DFT results

* B20-type MnGe, +1.5% biaxial strain in the (001) plane: PBEsol net spin moment 1.0 Bohr magnetons per atom; vs observed: unstrained MnGe (B20, P213): saturation moment per atom = 0.95 μB (in a saturating field, 5 K, approximate; field-induced technical saturation above about 13 T, helimagnet, magnetization curves)
* CuCo in R-3m: r²SCAN net spin moment 0.9 Bohr magnetons per atom
* CoPdGe in P4/nmm: AM05 net spin moment 0.1 Bohr magnetons per atom
* NiFe5 in Cmmm, at 7.5 GPa: PBE net spin moment 2.1 Bohr magnetons per atom
* MnHfSr2O6 in P4/mmm, +2.4% biaxial strain in the (001) plane: RPBE (remark: not the ground state) net spin moment 0.3 Bohr magnetons per atom
* FeIrMn2 in Fm-3m: MS2 net spin moment 1.8 Bohr magnetons per atom
* CoFe in P21/m: optB88-vdW net spin moment 2.1 Bohr magnetons per atom; vs observed: CoFe (Pm-3m): saturation moment per atom = 2.4 μB (nearly complete atomic order)
* AlGa3Au6Ni6 in P-6m2: PBE net spin moment 0.0 Bohr magnetons per atom
* L21 Fe2MnSi, +2% uniaxial strain along [111], other dimensions held: PBE net spin moment 0.7 Bohr magnetons per atom; vs observed: unstrained Fe2MnSi (Fm-3m): saturation moment per atom = 0.55 μB (polycrystal, 3 K, vibrating sample magnetometry)
* CoCu2SiTe4 in I-42m: PBE (remark: not the ground state) net spin moment 0.3 Bohr magnetons per atom
* VMoSeTe3 in P3m1: LDA net spin moment 0.1 Bohr magnetons per atom
* Co2Ta in Fd-3m: r²SCAN net spin moment 1.0 Bohr magnetons per atom
* Nb2Co2Mg2O9 in P-3c1: PBE+U net spin moment 0.4 Bohr magnetons per atom
* Fe3Pt3Pd2Ni4 in Pmm2, +2.25% shear strain between [010] and [100]: PBE net spin moment 1.1 Bohr magnetons per atom
* MnCaC2O6 in R-3: PBEsol net spin moment 0.5 Bohr magnetons per atom
* AlRuLa2O6 in P4/mmm, at 9 GPa: PBE net spin moment 0.0 Bohr magnetons per atom
* BaSrRu2O6 in Amm2, +1.5% biaxial strain in the (100) plane: PBE net spin moment 0.1 Bohr magnetons per atom
* FeCs2Ge2O6 in C222_1: r²SCAN net spin moment 0.4 Bohr magnetons per atom
* Ni6Ti2NaO13 in R-3: PBE+U net spin moment 0.3 Bohr magnetons per atom
* VHfO4 in R-3m: PBE net spin moment 0.2 Bohr magnetons per atom
* Fe3P in I-4, -0.5% uniaxial strain along [001]: PBEsol net spin moment 1.3 Bohr magnetons per atom; vs observed: unstrained Fe3P (I-4): saturation moment per atom = 1.38 μB
* Ga3Er in Pm-3m, at 5 GPa: r²SCAN net spin moment 0.7 Bohr magnetons per atom
* Ni3Fe2Mn in P2/m, -1.5% biaxial strain in the (001) plane: LDA net spin moment 1.2 Bohr magnetons per atom
* Pd2Co5Ni in P3m1, +3% biaxial strain in the (0001) plane: LDA net spin moment 1.1 Bohr magnetons per atom
* V5MoNaO15 in Cm: PBE+U net spin moment 0.1 Bohr magnetons per atom
* Cu4Co3 in R-3m: PBEsol net spin moment 0.7 Bohr magnetons per atom
* TiLaO3 in P3m1, on the lattice of LaYO3: LDA net spin moment 0.2 Bohr magnetons per atom; vs observed: unstrained TiLaO3 (phase not stated): saturation moment per atom = 0.0014 μB (polycrystal, 4.2 K, weak ferromagnet, approximate value)
* NiIr2Fe in P4/mmm: PBE (remark: doubtful) net spin moment 0.9 Bohr magnetons per atom
* MnMgGe in P4/nmm, -0.75% uniaxial strain along [001]: LAK net spin moment 1.1 Bohr magnetons per atom
* V2NiRbO7 in P2/c: PBE+U net spin moment 0.1 Bohr magnetons per atom
* Co3Pd4Ni3 in Cm: PBEsol net spin moment 0.9 Bohr magnetons per atom
* NiBr2 in R-3m: rev-vdW-DF2 net spin moment 0.7 Bohr magnetons per atom